{"formula": "WMo3N4", "sg": "P-6m2", "xc": "LAK", "N(E) within ~0.4 eV of EF [states/eV per atom]": 0.339}
{"formula": "intermetallic TaW6 (010)", "sg": "Fmmm, #69", "case": "film 11.2 angstroms in thickness", "xc": "EAM (force field)", "surface energy per unit area [J m⁻²]": 2.47}
{"formula": "CsHgF3", "sg": "P4/mmm", "case": "neutral H interstitial, under +2% of biaxial strain in the (001) plane, 30-atom cell", "xc": "PBE+D3", "calculated widest gap in the density of states around EF [eV]": 0.610, "calculated energy gap between occupied and unoccupied states [eV]": 0.610}
{"formula": "HfPtS4", "sg": "P2/m", "case": "sheet, 1 layer", "xc": "MACE-MPA-0+D3(BJ) (machine-learned potential)", "remark": "doubtful: the cell's symmetry or starting geometry may have kept it from a lower structure", "cleaving energy [J m⁻²]": 0.55}
{"formula": "antifluorite Mg2Sn (110)", "case": "film 11.9 angstroms in thickness", "xc": "DFT (r2SCAN)", "ionization energy [eV]": 3.92}
{"formula": "hafnium molybdenum nitride (HfMoN2)", "sg": "P-6m2, #187", "case": "(11-20)-oriented surface, film 4.5 angstroms in thickness", "xc": "DFT-PBEsol", "surface energy per unit area [J m⁻²]": 1.85}
{"formula": "Al2AsSb (11-20)", "sg": "R3m, #160", "case": "film 6.3 angstroms in thickness", "xc": "DFT-PBE", "remark": "doubtful: it includes the strain energy of another functional's geometry", "surface energy per unit area [J m⁻²]": 0.61}
{"formula": "AgCl", "sg": "P63mc", "case": "(10-10) surface, 10.9 Å film", "xc": "DFT-PBEsol", "conduction band minimum below the vacuum level [eV]": 4.93, "experiment": "AgCl (Fm-3m): electron affinity 3 eV"}
{"formula": "W2SSe3", "sg": "Pmn21", "case": "sheet, 2 layers", "xc": "r2SCAN+rVV10", "remark": "doubtful", "ionization energy [eV]": 5.51}
{"formula": "PbTiO3", "sg": "R3m", "xc": "DFT-PBE", "a-axis lattice constant [angstrom]": 5.640, "density ρ [g/cm^3]": 7.783, "avg. NN distance rNN [angstrom]": 1.997, "average distance between Pb and its 12 nearest neighbours [angstrom]": 2.859, "experiment": "PbTiO3 (tetragonal, P4mm): density 7.94 g/cm³ (calculated from crystal structure)"}
{"formula": "cubic CaF2", "case": "neutral interstitial F, 24-atom supercell", "xc": "DFT-PBEsol", "maximum host-atom displacement Δr_max [angstrom]": 0.084}
{"formula": "delta′-Ti2N", "sg": "I41/amd, #141", "xc": "MACE-MPA-0 (machine-learned potential)", "atomic volume [Å3/atom]": 12.9, "experiment": "volume 12.58 Å³/atom (diffraction)"}
{"formula": "1T-PtSe2", "sg": "P-3m1, #164", "case": "two-dimensional (2D) nanosheet, 1-layer", "xc": "DFT (LDA)", "calculated electronic band gap [eV]": 1.27, "experiment": "PtSe2 (1T monolayer, P-3m1): band gap 2.0 eV (monolayer, film, 77 K, scanning tunnelling spectroscopy)"}
{"formula": "zinc blende SiGe", "xc": "PET-OMat-S (machine-learned potential)", "B0 [GPa]": 72}
{"formula": "SnGe3", "sg": "P3m1", "case": "(11-20) surface, 6.3 Å film, hydrogen-capped", "xc": "DFT-PBE", "ionization energy [eV]": 4.97}
{"formula": "Sb2SeTe2", "sg": "Cm, #8", "case": "two-dimensional (2D) nanosheet, 1-layer", "xc": "MACE-MPA-0 (machine-learned potential)", "remark": "doubtful: it includes the strain energy of another functional's geometry", "E_form [eV/atom]": -0.18}
{"formula": "intermetallic Al2Cu (11-20)", "sg": "P-3m1, #164", "case": "film 5.7 angstroms in thickness", "xc": "DFT (LDA)", "remark": "doubtful", "N(E) within ~0.2 eV of EF [states/eV per atom]": 0.351}
{"formula": "SnCuO2", "sg": "P4mm", "case": "sheet, 2 layers", "xc": "DFT (LDA)", "remark": "doubtful", "WF [eV]": 5.28}
{"formula": "YScTa2Ga4As4", "sg": "C222, #21", "xc": "DFT-PBE", "N(E) within ~0.4 eV of EF [states/eV per atom]": 0.440}
{"formula": "CrBr3", "sg": "R-3", "case": "sheet, 1 layer", "xc": "DFT-PBE", "conduction band minimum below the vacuum level [eV]": 4.62}
{"formula": "rock salt TiC (001)", "sg": "Fm-3m, #225", "case": "film 10.7 angstroms in thickness", "xc": "DFT-PBEsol", "calculated electronic band gap [eV]": 0.00}
{"formula": "wurtzite MgTe (11-20)", "case": "film 6.8 angstroms in thickness", "xc": "DFT-PBEsol", "surface energy per unit area [J m⁻²]": 0.36}
{"formula": "tantalum niobium nitride (TaNbN2)", "sg": "Imm2, #44", "case": "(100)-oriented surface, film 4.4 angstroms in thickness", "xc": "DFT (r2SCAN)", "remark": "doubtful: it includes the strain energy of another functional's geometry", "surface energy per unit area [J m⁻²]": 3.30}
{"formula": "akimotoite (MgSiO3)", "sg": "R-3", "case": "(11-20) surface, 4.7 Å film", "xc": "optB88-vdW", "ionization energy [eV]": 7.13}
{"formula": "Hg2Zn3S2Te3", "sg": "Cm, #8", "case": "neutral vacant S site (next to 1 Hg and 3 Zn), 30-atom simulation cell, with respect to the elemental phases", "xc": "MACE-MPA-0 (machine-learned potential)", "formation energy [eV]": 1.46}
{"formula": "Sb2Te3", "sg": "R-3m, #166", "case": "two-dimensional (2D) nanosheet, layer count 3", "xc": "hybrid DFT (HSE06)", "ionization energy [eV]": 4.73}
{"formula": "lithium tantalum niobium oxide (Li2TaNbO6)", "sg": "R-3, #148", "case": "(11-20)-oriented surface, film 10.4 angstroms in thickness", "xc": "DFT-PBE", "slab thickness d between the centres of the outermost atoms [angstrom]": 10.14}
{"formula": "CsCl-type CoSi (110)", "case": "film 9.7 angstroms in thickness", "xc": "DFT (LDA)", "net magnetic moment μ [μB/atom]": 0.12}
{"formula": "intermetallic NbWMo2 (010)", "sg": "Cmmm, #65", "case": "film 4.5 angstroms in thickness", "xc": "DFT-PBEsol", "WF [eV]": 4.57}
{"formula": "C54 TiSi2 (001)", "case": "film 17.0 angstroms in thickness", "xc": "PET-MAD-S 1.6 (machine-learned potential)", "surface energy per unit area [J m⁻²]": 1.94}
{"formula": "dhcp Al (0001)", "case": "film 4.6 angstroms in thickness", "xc": "PBE+D3", "WF [eV]": 4.11, "experiment": "Al (Fm-3m): work function 4.2 eV (approximate)"}
{"formula": "indium aluminum antimonide (InAlSb2)", "sg": "P-4m2, #115", "case": "neutral Sb-on-Al antisite, 32-atom simulation cell, with respect to the elemental phases", "xc": "DFT (r2SCAN)", "formation energy [eV]": 1.92}